Calculated properties

tetragonal TiBaO₃ / DFT (PBEsol) (remark: without LO-TO splitting) / maximum zone-center phonon frequency (no LO-TO splitting): 523 cm^-1 [experiment: highest zone-centre phonon = 519 cm⁻¹ (polycrystal, Raman)]
AlB2-type TiB₂ (P6/mmm), at 8 GPa / DFT (PBEsol) (remark: without LO-TO splitting) / maximum zone-center phonon frequency (no LO-TO splitting): 934 cm^-1
MoZrN₂ (P6̄m2) / PET-OMat-S (machine-learned potential) (remark: without LO-TO splitting) / maximum zone-center phonon frequency (no LO-TO splitting): 579 cm^-1
GaIn₇NSb₇ (Cm) / PET-OMat-S (machine-learned potential) (remark: without LO-TO splitting) / maximum zone-center phonon frequency (no LO-TO splitting): 505 cm^-1
Al₂ScInN₄ (Pmm2) / PET-OMAD-S (machine-learned potential) (remark: without LO-TO splitting) / maximum zone-center phonon frequency (no LO-TO splitting): 703 cm^-1
BiCu₂Ag (F4̄3m), on the lattice of AgCu2Sn / PET-OMat-S (machine-learned potential) (remark: without LO-TO splitting) / maximum zone-center phonon frequency (no LO-TO splitting): 147 cm^-1
AlGaIn₂Sb₄ (Cm) / PET-OMat-S (machine-learned potential) (remark: without LO-TO splitting) / maximum zone-center phonon frequency (no LO-TO splitting): 283 cm^-1
CaSe2 (I4/mmm), +3% uniaxial strain along [001] / PBE+D3(BJ) (remark: without LO-TO splitting) / maximum zone-center phonon frequency (no LO-TO splitting): 249 cm^-1
Hf₂Si₂PI (P4mm) / PET-OMAD-S (machine-learned potential) (remark: without LO-TO splitting) / maximum zone-center phonon frequency (no LO-TO splitting): 358 cm^-1
InZnFeCr (P4mm) / SevenNet-0 (machine-learned potential) (remark: without LO-TO splitting) / maximum zone-center phonon frequency (no LO-TO splitting): 189 cm^-1
NbKSe₂ (P6₃/mmc), -3% biaxial strain in the (0001) plane, other dimensions held / DFT (PBE) (remark: without LO-TO splitting) / maximum zone-center phonon frequency (no LO-TO splitting): 313 cm^-1
Mg₃SeTe₂ (Imm2), +2.25% biaxial strain in the (010) plane, other dimensions held / CHGNet 0.3.0 (machine-learned potential) (remark: without LO-TO splitting) / maximum zone-center phonon frequency (no LO-TO splitting): 237 cm^-1
HfN (P6₃/mmc), +1.6% uniaxial strain along [0001] / PET-MAD-S 1.6 (machine-learned potential) (remark: without LO-TO splitting) / maximum zone-center phonon frequency (no LO-TO splitting): 603 cm^-1
FeSe, two-dimensional structure, +1.5% biaxial strain in its plane / DFT (PBE) (remark: doubtful; without LO-TO splitting) / maximum zone-center phonon frequency (no LO-TO splitting): 319 cm^-1
Ge₇Si (P3m1) / GFN1-xTB (tight binding) (remark: without LO-TO splitting) / maximum zone-center phonon frequency (no LO-TO splitting): 314 cm^-1
fluorite-type CoSi2 (Fm-3m), -2% biaxial strain in the (001) plane / r2SCAN meta-GGA (remark: without LO-TO splitting) / maximum zone-center phonon frequency (no LO-TO splitting): 366 cm^-1
GeC (P3m1), -1.5% biaxial strain in the (0001) plane / GFN1-xTB (tight binding) (remark: without LO-TO splitting) / maximum zone-center phonon frequency (no LO-TO splitting): 689 cm^-1
In₂AsSb (P4̄m2) / DFT (PBE) (remark: without LO-TO splitting) / maximum zone-center phonon frequency (no LO-TO splitting): 185 cm^-1
GaInSeTe (R3m), -3% biaxial strain in the (0001) plane, other dimensions held / PBE+D3(BJ) (remark: without LO-TO splitting) / maximum zone-center phonon frequency (no LO-TO splitting): 260 cm^-1
Al₂GaInN₄ (P3m1), +2% uniaxial strain along [0001] / DFT (PBE) (remark: without LO-TO splitting) / maximum zone-center phonon frequency (no LO-TO splitting): 763 cm^-1
cubic SnCaO₃ / r2SCAN meta-GGA (remark: without LO-TO splitting) / maximum zone-center phonon frequency (no LO-TO splitting): 764 cm^-1
WZ AlAs, on the lattice of GaAs / GFN1-xTB (tight binding) (remark: without LO-TO splitting) / maximum zone-center phonon frequency (no LO-TO splitting): 294 cm^-1 [experiment: unstrained AlAs (zinc blende, F-43m): highest zone-centre phonon = 363 cm⁻¹ (Raman)]
hexagonal-diamond Ge (P63/mmc), +2% uniaxial strain along [11-20] / DFT (PBE) (remark: without LO-TO splitting) / maximum zone-center phonon frequency (no LO-TO splitting): 273 cm^-1 [experiment: unstrained Ge (4-layer polytype, P63/mmc): highest zone-centre phonon = 299 cm⁻¹ (powder, Raman)]
Al₂Ga₃ScAs₆ (P3m1) / DFT (PBEsol) (remark: without LO-TO splitting) / maximum zone-center phonon frequency (no LO-TO splitting): 366 cm^-1